Compound, Symmetry, System, Functional, Remark, Highest phonon wavenumber at q = 0 (without LO–TO splitting) [cm^-1], observed
rhombohedral In5N4P, R3m, -, r²SCAN, without LO-TO splitting, 568, -
Ti2Zn, P-62m, -, HSE06, doubtful: it relaxed to a cell whose proportions differ from the given one's by over 8%; without LO-TO splitting, 327, -
skippenite (Bi2Se2Te), -, at 6 GPa, rev-vdW-DF2, without LO-TO splitting, 182, "Bi2Se2Te (rhombohedral tetradymite-type, R-3m) at ambient pressure: highest zone-centre phonon = 159 cm⁻¹ (300 K, polarised micro-Raman)"
La3NAs2, Immm, -, r²SCAN, without LO-TO splitting, 276, -
wolframite-type nickel molybdate, -, -2% biaxial strain in the (001) plane, PBEsol, not the ground state; without LO-TO splitting, 788, "unstrained NiMoO4 (P2/c): highest zone-centre phonon = 852 cm⁻¹ (polycrystal, 295 K, Raman spectroscopy)"
cubic CoCr2, Fd-3m, -1.5% biaxial strain in the (111) plane, PBEsol, without LO-TO splitting, 370, -
rhombohedral BaNi3, R-3m, "+2% uniaxial strain along [0001], other dimensions held", HSE06, without LO-TO splitting, 142, -
zincblende cadmium telluride, -, +1.5% uniaxial strain along [110], PBEsol, without LO-TO splitting, 141, unstrained CdTe (F-43m): highest zone-centre phonon = 141 cm⁻¹ (Raman scattering)
tetragonal MgN4WZn2, I-42m, -, PBEsol, without LO-TO splitting, 885, -
rhombohedral CNH6F, R3m, +1% biaxial strain in the (0001) plane, HSE06+D3, without LO-TO splitting, 3158, -
tetragonal AlCuHg2S4, I-4, -, rev-vdW-DF2, without LO-TO splitting, 420, -
inverse perovskite Ca3OSn, -, -1.5% uniaxial strain along [111], GAM, without LO-TO splitting, 274, -
diamond (carbon), -, -2.4% uniaxial strain along [111], LDA, without LO-TO splitting, 1392, "unstrained C (diamond, Fd-3m): highest zone-centre phonon = 1332 cm⁻¹ (single crystal, Raman)"
tetragonal IrPt4, I4/m, -1% uniaxial strain along [110], r²SCAN, without LO-TO splitting, 178, -
Nb2VRh, P4/mmm, +4.5% biaxial strain in the (001) plane, PET-OMAD-S (machine-learned potential), without LO-TO splitting, 257, -
rhombohedral Al4InP4Sb, R3m, -1.5% uniaxial strain along [11-20], r²SCAN, without LO-TO splitting, 467, -
Bi2O3, R-3c, -, r²SCAN, without LO-TO splitting, 534, -
tetragonal BaGa6, P4/mmm, -, PBEsol, without LO-TO splitting, 249, -
akimotoite (MgSiO3), R-3, +1.5% uniaxial strain along [1-100], r²SCAN, without LO-TO splitting, 797, "unstrained MgSiO3 (R-3): highest zone-centre phonon = 802 cm⁻¹ (powder, 293 K, Raman spectroscopy)"
monoclinic AuSc5, C2/m, -, r²SCAN, without LO-TO splitting, 229, -
orthorhombic NiSbSc2, Amm2, on the lattice of Sc2NiAs, PBEsol, without LO-TO splitting, 311, -
D022 vanadium trialuminide, -, -, vdW-DF-cx, without LO-TO splitting, 395, -
tetragonal Cu2PdZn4, I4/mmm, -, HSE06, without LO-TO splitting, 239, -
hexagonal CoIrNb, P6_3/mmc, at 12 GPa, PBEsol, without LO-TO splitting, 277, -